{"formula": "Mg6GaSn", "sg": "Amm2", "xc": "r²SCAN", "near-Fermi-level density of states (DOS, window half-width ≈ 0.2 eV) [states/eV per atom]": 0.310}
{"formula": "HgSb2Se2Cl2", "sg": "C2/m", "case": "+2.4% biaxial strain in the (001) plane", "xc": "optB88-vdW", "cell volume per atom [A^3/atom]": 27.8}
{"formula": "ScMoN3", "sg": "Ama2", "case": "biaxial ε∥ = +4.5%, (100) plane", "xc": "rMS-RPBEl", "E(ε) − E(0) [meV/atom]": 20.26, "direction-averaged in-plane stress σip (positive for tension) [GPa]": 4.263}
{"formula": "Sc2GaAl3N6", "sg": "P3m1", "xc": "GGA-PBEsol", "remark": "doubtful", "c-axis lattice thermal conductivity at room temperature [W/(m·K)]": 7.957}
{"formula": "SnSe", "sg": "P63mc", "case": "fixed GeSe cell", "xc": "rVV10", "remark": "without LO-TO splitting", "highest phonon wavenumber at q = 0 (without LO–TO splitting) [1/cm]": 220}
{"formula": "AgCd2AlTe4", "sg": "I-42m", "xc": "r²SCAN", "remark": "without LO-TO splitting", "highest phonon wavenumber at q = 0 (without LO–TO splitting) [1/cm]": 298}
{"formula": "Al2B3As3Sb2", "sg": "Imm2", "case": "at 8 gigapascals", "xc": "r²SCAN", "remark": "doubtful: the k-mesh, or the interpolation on it, may be too coarse", "relative volume change [%]": -8.088}
{"formula": "CGe7", "sg": "Pmm2", "xc": "GGA-PBEsol", "lowest optical phonon frequency at Γ (imaginary shown as negative) [1/cm]": 66.39}
{"formula": "MgCd2Se3", "sg": "Cmc21", "case": "+2% biaxial strain in the (001) plane", "xc": "WC", "remark": "without LO-TO splitting", "highest phonon wavenumber at q = 0 (without LO–TO splitting) [1/cm]": 273}
{"formula": "HgPb3Se3Te", "sg": "R3m", "xc": "GGA-PBEsol", "stiffness matrix element C13 [GPa]": 14.12, "stiffness matrix element C33 [GPa]": 16.70, "stiffness matrix element C44 [GPa]": 12.03, "polycrystalline Poisson's ratio ν (Hill average)": 0.318, "polycrystalline longitudinal sound velocity [km s⁻¹]": 2.192, "polycrystalline transverse sound velocity [km s⁻¹]": 1.134}
{"formula": "ordered NiSn1.25Ge0.75", "sg": "P-43m", "case": "uniaxially strained by +2.4% along [001]", "xc": "HSE", "theoretical band gap [eV]": 0.00}
{"formula": "WPd3", "sg": "P63/mmc", "case": "fixed WRh3 cell", "xc": "GGA-PBEsol", "remark": "without LO-TO splitting", "highest phonon wavenumber at q = 0 (without LO–TO splitting) [1/cm]": 251}
{"formula": "ordered Hf0.5Zr0.5Pb2", "sg": "P-1", "xc": "vdW-DF-cx", "remark": "doubtful: it includes the strain energy of another functional's geometry", "energy of mixing ΔE_mix (reference states: ZrPb2 and HfPb2, both in space group Cmcm) [meV/atom]": 0.159}
{"formula": "CsScO2", "sg": "R-3m", "xc": "SG4", "lowest optical phonon frequency at Γ (imaginary shown as negative) [1/cm]": 68.32}
{"formula": "CuSi", "sg": "Immm", "case": "at 2.5 GPa", "xc": "GGA-PBEsol", "cell volume per atom [A^3/atom]": 13.4}
{"formula": "SbAsO4", "sg": "I41/a", "experiment": "SbAsO4 (P21/m): volume 14.65 Å³/atom (diffraction)", "xc": "SCAN+rVV10", "cell volume per atom [A^3/atom]": 12.0}